MACE-MPA-0 (machine-learned potential) run on monoclinic CoCuAl2 (P2/m, no. 10) finished: atomic volume = 12.9 Å3/atom
Stillinger-Weber (force field) run on trigonal CdZnS2 (P3m1, no. 156), uniaxially strained by -1.2% along [0001] finished: E(ε) − E(0) = 1.140 meV/atom, axial stress under uniaxial loading (tensile positive) = -1.373 GPa
r2SCAN meta-GGA run on L10 PdZn (P4/mmm, no. 123), uniaxially strained by +1.6% along [001] finished: electronic density of states near the Fermi level (within about 0.2 eV) = 0.203 states/eV per atom, average band velocity magnitude at E_F = 12.06 10⁵ m/s, E(ε) − E(0) = 0.699 meV/atom, axial stress under uniaxial loading (tensile positive) = 0.986 GPa
vdW-DF-C09 run on tetragonal SrSnHf2O6 (P4/mmm, no. 123) finished: calculated energy band gap = 2.93 eV
DFT (PBEsol) run on orthorhombic Sn2PO4Cl (Ama2, no. 40), under biaxial strain of -0.8% in the (001) plane finished: calculated energy band gap = 2.43 eV
BLYP run on ZrTiCo2As2 (P-4m2) (remark: doubtful) finished: mean electronic dielectric constant ε_∞ = 19.99, orientationally averaged refractive index in the long-wavelength limit = 4.471
rev-vdW-DF2 run on tetragonal PbSiS4 (I-4, no. 82), at 3 gigapascals finished: CBM effective mass = 0.36 m0
PET-OMAD-S (machine-learned potential) run on orthorhombic Pd2InAs (Pmn21, no. 31) finished: K_0 = 123 GPa
MACE-MPA-0+D3(BJ) (machine-learned potential) run on monoclinic Mg2Cd2CaZnSe6 (Cm, no. 8) finished: arithmetic mean of the Voigt and Reuss shear moduli = 10.80 GPa, Hill-averaged Young's modulus = 30.02 GPa, Poisson's ratio from the Hill-averaged bulk and shear moduli = 0.390, aggregate compressional wave velocity V_P = 3.756 km/s, transverse sound velocity v_t of the polycrystalline aggregate = 1.594 km/s, Θ_D (elastic) = 177.2 K
Tersoff (force field) run on rhombohedral Ge9Si (R3m, no. 160), uniaxially strained by -1% along [11-20] finished: atomic volume = 22.2 Å3/atom
DFT (PBE) run on trigonal WMoN2 (P-3m1, no. 164), under biaxial strain of +1% in the (11-20) plane finished: electronic density of states near the Fermi level (within about 0.4 eV) = 0.479 states/eV per atom, E(ε) − E(0) = 4.453 meV/atom, mean biaxial stress (tension positive) = 7.051 GPa
DFT (PBE) run on trigonal Mg2CdZnO4 (P3m1, no. 156), +3.6% (11-20) biaxial strain, out-of-plane dimension fixed finished: lowest ω_opt(Γ) (< 0 if imaginary) = 55.71 cm-1
PET-OMat-S (machine-learned potential) run on bcc Fe (Im-3m, no. 229), uniaxially strained by +0.75% along [110] finished: E(ε) − E(0) = 0.433 meV/atom, axial stress under uniaxial loading (tensile positive) = 1.588 GPa
PET-OMat-S (machine-learned potential) run on W2IrPt (Pmm2) finished: atomic volume = 15.3 Å3/atom
DFT (PBEsol) run on orthorhombic HfZrO4 (Pmmn, no. 59), at 4.5 gigapascals finished: atomic volume = 10.7 Å3/atom
DFT (PBEsol) run on orthorhombic Pt4GeSi (Pmc21, no. 26), in the unit cell of Ni4GeSi finished: mean distance to the closest neighbouring atom = 2.301 Å, average distance from the Pt site to its 13 nearest neighbors = 2.560 Å
SCAN run on β-Si3N4, under biaxial strain of +0.75% in the (11-20) plane finished: CBM effective mass = 0.49 m0 [expt.: Si3N4 (amorphous): electron mass = 0.5 m_e (film, approximate value)]
WC run on tetragonal SnCdS2 (P4/mmm, no. 123), in the unit cell of SnGeS2 finished: electronic density of states near the Fermi level (within about 0.2 eV) = 0.190 states/eV per atom
DFT (PBE) run on rhombohedral LaSc2YO6 (R32, no. 155) finished: harmonic average of the effective mass of holes over crystal directions = 0.826 m0
DFT (PBEsol) run on face-centered cubic Pd finished: electronic density of states near the Fermi level (within about 0.2 eV) = 2.126 states/eV per atom, average band velocity magnitude at E_F = 2.970 10⁵ m/s, unscreened plasma energy averaged over polarisation directions = 7.491 eV, product of resistivity and electron mean free path, averaged over directions = 4.027 10⁻¹⁶ Ω m² [expt.: plasma energy = 5.67 eV (from infrared Drude fit, optical)]
DFT-LDA run on rhombohedral PtNiSe2 (R3m, no. 160) finished: atomic volume = 17.2 Å3/atom
r2SCAN meta-GGA run on rhombohedral TiTa2Nb2N5 (R-3m, no. 166) (remark: doubtful: it includes the strain energy of another functional's geometry) finished: formation energy from the elements = -1.18 eV per atom
revPBE+D3 run on cubic Ga2PAs (F-43m, no. 216) finished: energy relative to the R3m ordering = -0.003 meV/atom
HSE06@PBE run on monoclinic In2AlAs3 (Cc, no. 9), under biaxial strain of -1% in the (010) plane finished: calculated minimum vertical band gap = 1.088 eV
HSE06 hybrid DFT run on hexagonal TlScS2 (P63/mmc, no. 194) finished: calculated energy band gap = 1.40 eV [expt.: band gap = 1.51 eV (optical)]
DFT (PBE) run on rhombohedral MgZn4O5 (R3m, no. 160), under biaxial strain of -1.5% in the (0001) plane finished: calculated minimum vertical band gap = 0.967 eV [expt.: Zn0.8Mg0.2O (alloy, Fm-3m): smallest direct gap = 4.73 eV (film, abstract says band gap)]
rSCAN run on rhombohedral TiSiC2 (R3m, no. 160) finished: atomic volume = 11.7 Å3/atom
DFT (PBE) run on Al3BP4 (P-43m) finished: K_0 = 95 GPa
SevenNet-0 (machine-learned potential) run on rhombohedral ScGa2AlO6 (R3, no. 146) finished: K_0 = 198 GPa
RPBE run on Hf4Se3S5, isolated sheet finished: electron affinity = 5.01 eV
DFT (PBEsol) run on rhombohedral GaBP2 (R3m, no. 160), uniaxially strained by -0.5% along [0001] (remark: without LO-TO splitting) finished: top zone-centre optical mode = 728 cm-1
SevenNet-0 (machine-learned potential) run on monoclinic RbHS (P21/m, no. 11) finished: formation energy from the elements = -0.80 eV per atom [expt.: RbHS (R-3m): formation enthalpy = -268.2 kJ/mol (298 K)]